Task: estimate the r2SCAN+SOC result for a Be dopant on a S site (site 1 of 3) in C3Cu2S3 in P-1 (1 in 12).
Answer: density of states within about 0.4 eV of the Fermi level 0.166 states/eV per atom

Task: estimate the HSE result for a Cl dopant on a F site (site 2 of 3) in Ba2F5 in Ibam (10% Cl).
Answer: density of states within about 0.4 eV of the Fermi level 0.214 states/eV per atom

Q: What does r²SCAN give for AlCo2Fe in Fm-3m?
A: The density of states within about 0.4 eV of the Fermi level is 0.378 states/eV per atom, the spin polarisation near the Fermi level is -2.93 % and the largest spin moment on one atom is 2.947 μB.
Experimentally, CoFe0.5Al0.5 (Pm-3m) has an ordered moment of 2.68 μB (film, 10 nm, for Fe, 300 K, XMCD sum rules).

Task: estimate the r²SCAN result for a Pt dopant on a Zn site (6-fold site) in Hf3NZn3 in Fd-3m (1 in 12).
Answer: density of states within about 0.4 eV of the Fermi level 0.531 states/eV per atom